Crystal & Space group & Case & Theory & Remark & Result & experimental value \\
\hline
molybdenum & - & - & r2SCAN+rVV10 & - & cell parameter a 3.144 angstrom & a = 3.15 Å (bcc, 298 K) \\
pyrite-type osmium ditelluride & - & - & r2SCAN+rVV10 & - & energy required to separate the solid into free neutral atoms 4.68 eV/atom & - \\
PbBiO$_2$Cl & Cmcm & - & vdW-DF3-opt2 & - & formation energy -1.44 eV/atom & - \\
marcasite-type ruthenium diantimonide & Pnnm & - & GGA-PBEsol & - & P-wave velocity 5.18 km/s; transverse sound velocity v$_t$ 3.05 km/s; Debye temperature 360 K & Debye temperature 359 K (single crystal, calorimetric, specific heat) \\
Cs2Cd3Te4 & Ibam & on the r2SCAN+rVV10 structure & HISS & - & calculated band-gap energy 2.79 eV & band gap 2.45 eV (direct) \\
EuBiW2O9 & Pnma & - & r2SCANh & - & cell parameter a 32.281 angstrom; unit-cell edge length b 5.648 angstrom; lattice parameter c 3.992 angstrom & a = 32.295, b = 5.652, c = 3.985 Å (293 K, diffraction, on the paper's own axes) \\
zinc-blende boron monophosphide & F$\bar{4}$3m & structure from r2SCAN relaxation & QSGW with the vertex & - & calculated band-gap energy 2.25 eV & band gap 2.1 eV (indirect) \\
olivine lithium nickel phosphate & - & - & DFT-LDA & - & formation energy -2.12 eV/atom & - \\
CoGa$_3$ & P4$_2$/mnm & - & BEEF-vdW & - & volume 16.3 Å³/atom & volume 15.64 Å³/atom (diffraction) \\
MgNi3C & Pm-3m & - & PBE0 & - & total magnetic moment per atom 0.07 μB/atom & - \\
Hg$_7$InS$_6$Cl$_5$ & P$\bar{1}$ & at the r2SCAN+rVV10 geometry & LC-ωPBE & - & calculated band-gap energy 7.46 eV & Hg7InS6Cl5 (triclinic): band gap 2.54 eV \\
potassium metatantalate & Pm$\bar{3}$m & - & r2SCAN+rVV10 & - & bulk modulus B$_0$ 214 GPa & bulk modulus 230 GPa \\
beta-GaS & P63/mmc & - & r²SCAN & - & energy required to separate the solid into free neutral atoms 3.67 eV/atom & - \\
half-Heusler LiCdP & - & structure from r2SCAN relaxation & CAM-B3LYP & - & calculated band-gap energy 3.77 eV & band gap 1.3 eV (half-Heusler) \\
chromium heminitride & P$\bar{3}$1m & - & BLYP & in its own antiferromagnetic order & total magnetic moment per atom 0.00 μB/atom & - \\
Ba$_4$B$_{11}$O$_{20}$F & Cmc2$_1$ & - & PBE0 & - & volume 12.2 Å³/atom & volume 12.04 Å³/atom (296 K, diffraction) \\
YbCd6 & I23 & - & revPBE & - & volume 24.5 Å³/atom & volume 22.76 Å³/atom (diffraction) \\
Na2W2O7 & Cmce & - & PBE+U & - & static dielectric constant κ 9.2 & static permittivity 8.1 (ceramic, microwave frequency) \\
spinel cadmium thioindate & - & structure from r2SCAN relaxation & PBE0 & - & calculated direct band gap 3.00 eV & smallest direct gap 2.47 eV (300 K, photovoltaic effect) \\
hcp elemental magnesium & P6$_3$/mmc & - & r2SCAN+D4 & the same as without the splitting, since it has no polar mode & highest phonon frequency as q → 0 including the nonanalytic term 266 cm^-1 & - \\
kagome metal CsTi$_3$Bi$_5$ & - & - & GGA-PBE & - & total magnetic moment per atom 0.00 μB/atom & - \\
AuCu3-type YbIn$_3$ & - & - & vdW-DF3-opt2 & - & cell parameter a 4.602 angstrom & a = 4.616 Å (diffraction) \\
orthorhombic potassium tetrathioantimonate & - & - & HSE & the highest of several in any direction & LO(Γ) frequency 400 cm^-1 & - \\
beta-cesium sulphate & - & - & BEEF-vdW & - & formation energy -1.90 eV/atom & formation enthalpy -1443 kJ/mol (298 K) \\
312 MAX phase Ti$_3$GeC$_2$ & - & - & r²SCAN & - & orientation-averaged shear modulus G 137 GPa; Young's modulus (isotropic average) 331 GPa; isotropic Poisson's ratio 0.206; elastic stiffness constant C$_{11}$ 377 GPa; elastic stiffness constant C$_{12}$ 97.5 GPa; elastic stiffness constant C$_{13}$ 98.1 GPa & shear modulus 145 GPa (polycrystal, 298 K, resonant ultrasound spectroscopy), Young's modulus 340 GPa (300 K, ultrasonic pulse echo), Poisson's ratio 0.19 (300 K, ultrasonic pulse echo) \\
orthorhombic YF3 & Pnma & - & PBE0 & - & formation energy -4.34 eV/atom & formation enthalpy -1718 kJ/mol (at 298 K) \\
chalcopyrite copper indium ditelluride & - & - & vdW-DF2 & - & orientation-averaged shear modulus G 15.5 GPa; Young's modulus (isotropic average) 40.2 GPa; isotropic Poisson's ratio 0.299; elastic stiffness constant C$_{11}$ 46.1 GPa; elastic stiffness constant C$_{12}$ 27.5 GPa; elastic stiffness constant C$_{13}$ 26.7 GPa & Young's modulus 64 GPa (chalcopyrite, ultrasound), Poisson's ratio 0.313 \\
baryte (barium sulphate) & - & - & GGA-PBE & - & formation energy -2.23 eV/atom & formation enthalpy -1460 kJ/mol (high-temperature oxide melt solution calorimetry) \\
CeRhIn5 & P4/mmm & - & revPBE & - & formation energy -0.43 eV/atom & - \\
C14 ScMn2 & P63/mmc & - & r2SCAN+rVV10 & - & energy required to separate the solid into free neutral atoms 3.85 eV/atom & - \\
alpha-tristrontium phosphate & - & - & PBE0 & - & formation energy -3.03 eV/atom & formation enthalpy -985.4 kcal/mol, or -3.287 eV/atom (298 K) \\
γ'-molybdenum monocarbide & P6$_3$/mmc & - & revPBE+D3 & - & formation energy 0.04 eV/atom & MoC (phase not stated): formation enthalpy -2 kcal/mol (298 K) \\